DFT results

With SevenNet-0 (machine-learned potential), we obtain for Sc2 Se1 Si1 (R-3m) (+1.5% uniaxial strain along [11-20]) a volume of 21 Å³ per atom.
Calculations on Cu1 P1 Pt5 (P4/mmm) with optPBE-vdW yield a volume of 15 Å³ per atom.
Calculations on AuSnSb (P4/nmm) with r2SCAN yield a volume of 26 Å³ per atom.
Calculations on Au5 Ge6 Pd3 Sn2 Sr4 (Fmm2) with PBEsol yield a volume of 21 Å³ per atom.
With vdW-DF2, we obtain for Ta2NiSi3 (Fmmm) a volume of 15 Å³ per atom.
With OFR2, we obtain for Ba1 O4 Pt1 Tl2 (I-4m2) a volume of 17 Å³ per atom.
With r2SCAN, we obtain for Na1 Nb1 O6 Pb1 Sr1 (F-43m) a volume of 14 Å³ per atom.
Calculations on Cl5 Ga1 Sn1 (Immm) with r2SCAN yield a volume of 28 Å³ per atom.
Calculations on Co7 Fe1 (Fm-3m) (+1% biaxial strain in the (001) plane) with MEAM (force field) yield a volume of 11 Å³ per atom.
With r2SCAN, we obtain for Lu1 O4 Ta1 (Cmc21) a volume of 13 Å³ per atom. Experiment gives Lu1 O4 Ta1 (P2/c) a volume of 11.92 Å³/atom (diffraction).
With PET-OMAD-S+D3(BJ) (machine-learned potential), we obtain for Al1 Ga7 Se5 Te3 (P3m1) (at 4 GPa) a volume of 23 Å³ per atom.
Calculations on InTe2 (Cmcm) with rVV10 yield a volume of 32 Å³ per atom.
With MACE-MPA-0 (machine-learned potential), we obtain for B3 Ta3 W1 (R3m) (+1.5% uniaxial strain along [0001]) a volume of 13 Å³ per atom.
Calculations on Br2 Ca1 Cl1 Cs1 (Cmcm) with PET-MAD-S 1.6 (machine-learned potential) yield a volume of 35 Å³ per atom.
Calculations on TiNb3CN3 (R3m) (-3% biaxial strain in the (10-10) plane) with PET-MAD-S 1.6 (machine-learned potential) yield a volume of 10 Å³ per atom.
With CHGNet 0.3.0 (machine-learned potential), we obtain for Cr1 N4 Ti1 W2 (P3m1) (-1.2% biaxial strain in the (0001) plane) a volume of 10 Å³ per atom.